r2SCAN meta-GGA gives rhombohedral Al2Co6Zr3Y in R3m, #160 a cell volume per atom of 14.5 Å³/atom.

DFT-LDA gives orthorhombic ScMgB4 in Pmma, #51 (2:2 superlattice) a cell volume per atom of 9.4 Å³/atom.

MACE-MPA-0 (machine-learned potential) gives SrSnWO6 in P312 a cell volume per atom of 15.2 Å³/atom.

SG4 predicts that tetragonal CaSrB4C4 in I422, #97 has a cell volume per atom of 11.0 Å³/atom.

DFT (PBEsol) predicts that rhombohedral SnCr2FeO6 in R3, #146 has a cell volume per atom of 10.4 Å³/atom.

r2SCAN meta-GGA predicts that cubic ZnSc3N in Pm-3m, #221 has a cell volume per atom of 16.9 Å³/atom.

DFT (PBEsol) predicts that hexagonal AgCaAs in P6_3mc, #186 has a cell volume per atom of 21.3 Å³/atom. Measurements on AgCaAs (P-62m) find a volume of 21.32 Å³/atom (diffraction).

r2SCAN meta-GGA predicts that V2CGe in P63/mmc (at 6 GPa) has a cell volume per atom of 11.4 Å³/atom.

r2SCAN+rVV10 gives In5GaAs2Sb4 in C2 a cell volume per atom of 31.3 Å³/atom.

HSE06 hybrid DFT gives monoclinic Cu6Tl2SeS3 in Cm, #8 a cell volume per atom of 19.1 Å³/atom.

GFN1-xTB (tight binding) predicts that monoclinic AlGaIn2P4 in Cm, #8 has a cell volume per atom of 23.9 Å³/atom.

r2SCAN meta-GGA gives orthorhombic Li4W5Ta in Cmmm, #65 a cell volume per atom of 16.0 Å³/atom.

vdW-DF2 gives bcc metallic lithium a cell volume per atom of 19.4 Å³/atom. In the lab, it shows a volume of 21.61 Å³/atom (293 K, diffraction).

DFT (PBEsol) gives MgSeO4 in I-4 (-0.75% biaxial strain in the (001) plane) a cell volume per atom of 18.6 Å³/atom.

MACE-MPA-0 (machine-learned potential) predicts that orthorhombic AgPdO2 in Pmmm, #47 has a cell volume per atom of 14.0 Å³/atom.

DFT (PBEsol) predicts that orthorhombic Al4Ni3Pt in Cmmm, #65 has a cell volume per atom of 12.4 Å³/atom.

r2SCAN+D3(BJ)-ATM predicts that Zn2SnSiAs4 in I-4 has a cell volume per atom of 23.0 Å³/atom.

DFT (PBEsol) gives hexagonal ordered Si0.5Ge0.5 in P-6m2, #187 ((0001) biaxial strain, ε = +1%) a cell volume per atom of 21.6 Å³/atom.

r2SCAN meta-GGA predicts that orthorhombic lead zirconium oxide in Imma, #74 has a cell volume per atom of 14.2 Å³/atom. Experiment gives PbZrO3 (Pbam) a volume of 14.25 Å³/atom (300 K, diffraction).

HSE06 hybrid DFT predicts that monoclinic ordered AlTe0.5Se0.5 in C2, #5 has a cell volume per atom of 22.4 Å³/atom.

DFT (PBEsol) predicts that HgGa4Sb4Te in R3m (-2% uniaxial strain along [11-20]) has a cell volume per atom of 29.3 Å³/atom.

r2SCAN meta-GGA predicts that monoclinic Sr4GeTeI2 in P2/m, #10 (-3% axial strain in the [100] direction) has a cell volume per atom of 38.3 Å³/atom.

SevenNet-0 (machine-learned potential) predicts that orthorhombic CdZn3Cu2Ru2 in Fmmm, #69 ((001) biaxial strain, ε = +1%) has a cell volume per atom of 14.3 Å³/atom.

r2SCAN meta-GGA predicts that rhombohedral SnCdLi2Br6 in R3, #146 has a cell volume per atom of 27.7 Å³/atom.